First-principles data

Compound  Symmetry  Case  Functional  Remark  Calculated band gap [eV]  experimental value
Zn2BeMoN4  Pc  -  hybrid DFT (HSE06)  -  3.32  -
AgCuFe2Te4  I-42m, tetragonal  -  hybrid DFT (HSE06)  -  0.71  -
LiSClO3  P1, triclinic  -  hybrid DFT (HSE06)  -  6.44  -
ZrSnO4  P2/c, monoclinic  -  hybrid DFT (HSE06)  -  5.25  -
Tl2AgAsS4  Fddd, orthorhombic  -  hybrid DFT (HSE06)  -  2.15  -
LaHS  P63/mmc, hexagonal  start: r²SCAN  GW (G0W0@r2SCAN)  -  3.71  -
Hg4OF6  Fd-3m  -  DFT (r2SCAN)  -  0.18  -
TlMg2Br6  P-1, triclinic  -  hybrid DFT (HSE06)  -  2.27  -
Nowotny–Juza LiZnP  -  -  hybrid DFT (HSE06)  -  1.88  band gap = 2.04 eV (optical measurement at room temperature)
Ag2Se  Pnma, orthorhombic  -  hybrid DFT (HSE06)  -  0.28  Ag2Se (β): band gap = 0.07 eV
BaCrSi2O6  I4/mmm, tetragonal  -  r2SCAN+rVV10  -  2.36  -
NaCo3O6  Cm, monoclinic  -  DFT-PBEsol  -  0.00  -
LuInGa2O6  P-3m1  -  hybrid DFT (HSE06)  -  3.60  -
Y2ScRhSe6  P21/c, monoclinic  -  hybrid DFT (HSE06)  -  1.11  -
K2CuMoF6  P21/c, monoclinic  -  r2SCAN+U  -  1.81  -
MoGa2  Cmcm  -  DFT (r2SCAN)  -  0.00  -
Na4P2S6  C2/m  -  hybrid DFT (HSE06)  -  3.91  -
BaZnSn2Se6  P1  -  HSEsol  -  2.14  -
Li2CdSnSe4  Pmn21, orthorhombic  -  HSEsol  -  2.26  Li2CdSnSe4 (Pna21): band gap = 2.2 eV (powder, diffuse reflectance)
SbCH3Cl2  Pm, monoclinic  -  r2SCAN+rVV10  -  3.19  -
Zr3Si2B4  Immm, orthorhombic  -  DFT-PBE  -  0.00  -
ErPdGe  P-62m, hexagonal  -  DFT-PBE  4f levels left out  0.00  -
Na1.5Li1.5AlF6 garnet  -  -  hybrid DFT (HSE06)  -  9.83  -
Sr6NiGaSn  Immm  -  DFT-PBE  -  0.00  -